Formula	Symmetry	System	Theory	Result	measured
CdLiCsGeP₄	I4̄	-	r2SCAN+rVV10	volume 25.8 Å3/atom	-
CuRhAs(001)	Pnma	-	r²SCAN	γ_surf 0.97 J m⁻²	-
MgTe	P6₃/mmc	-	r2SCAN+rVV10	volume 26.0 Å3/atom	MgTe (P63mc): volume = 32.42 Å³/atom (diffraction)
TiS	P-6m2	(10-11) surface, slab: large	r²SCAN	adsorption energy E_ads of Cl at the r2SCAN level -2.99 eV; r2SCAN Ead(OH) -2.65 eV; r2SCAN adsorption energy of Cl relative to that of OH -0.34 eV	-
Sn₄In₇Zn₄MoSb₁₆	P4̄	-	r2SCAN+rVV10	calculated density 5.70 g cm⁻³; decomposition energy ΔEd (compound minus competing phases) 81 meV per atom; cohesive energy 2.86 eV atom⁻¹; density of states at the Fermi energy 0.11 per eV per atom	-
Hf₅Lu₇K₆CsO₂₄	C2/m	-	r²SCAN	shear modulus μ 29 GPa; Young's modulus (Y) 74 GPa	-
BaLaPd2	Pmmn	-	r2SCAN+rVV10	γ (most stable face and termination) 0.38 J m⁻²; work function Φ for the most stable facet and termination 2.02 eV	-
ZrPbCa₂O₆(111̄)	P1̄	-	r²SCAN	γ_surf 1.01 J m⁻²	-